{"formula": "GaAl₂N₃", "sg": "C222", "xc": "DSH", "theoretical energy band gap [eV]": 5.19, "experiment": "GaAl2N3 (alloy, P63mc): band gap = 4.87 eV (film, optical transmittance and reflectance)"}
{"formula": "La2FeZnO6", "sg": "R-3", "case": "at 15 GPa", "xc": "r²SCAN", "theoretical energy band gap [eV]": 0.00}
{"formula": "W₅Cu", "sg": "Cmmm", "xc": "GGA-PBEsol", "density of states N(E) averaged over approximately EF ± 0.2 eV [states/eV per atom]": 0.808, "VRH shear modulus G [GPa]": 80.92, "Hill-averaged Young's modulus [GPa]": 221.8, "direction-averaged Drude plasma frequency [eV]": 4.421, "directionally averaged resistivity–mean free path product [10⁻¹⁶ Ω m²]": 11.69, "Poisson's ratio (Hill)": 0.371}
{"formula": "RbFeO₃", "sg": "R3̄m", "xc": "GGA-PBEsol", "density of states N(E) averaged over approximately EF ± 0.4 eV [states/eV per atom]": 0.371, "VRH shear modulus G [GPa]": 36.35, "Hill-averaged Young's modulus [GPa]": 91.74, "C11 [GPa]": 203.7, "C12 [GPa]": 100.2, "C13 [GPa]": 24.96}
{"formula": "BaK2SnS2Se2", "sg": "C2", "xc": "PET-OMAD-S (machine-learned potential)", "remark": "without LO-TO splitting", "top zone-centre optical mode [cm-1]": 338}
{"formula": "In₄NP₃", "sg": "Pmm2", "xc": "PET-OMat-S (machine-learned potential)", "remark": "without LO-TO splitting", "top zone-centre optical mode [cm-1]": 458}
{"formula": "LuCuSn", "sg": "P6₃/mmc", "xc": "PBEsol+D3(BJ)", "density of states N(E) averaged over approximately EF ± 0.2 eV [states/eV per atom]": 0.349}
{"formula": "SnGe₈C₃", "sg": "Pmm2", "xc": "GGA-PBEsol", "density of states N(E) averaged over approximately EF ± 0.4 eV [states/eV per atom]": 0.251}
{"formula": "K₂InLiTeSe", "sg": "I2₁2₁2₁", "xc": "HSE", "electron effective mass [mₑ]": 0.31}
{"formula": "ordered RhNiAs₀.₅P₀.₅", "sg": "P4mm", "xc": "HSE", "theoretical energy band gap [eV]": 0.00}
{"formula": "CaSc₂O₄", "sg": "Fd3̄m", "xc": "r²SCAN+D3(BJ)", "ΔEf [eV per atom]": -3.72}
{"formula": "Ag₂PbS₃", "sg": "Cmc2₁", "xc": "HSE", "ΔEf [eV per atom]": -0.14}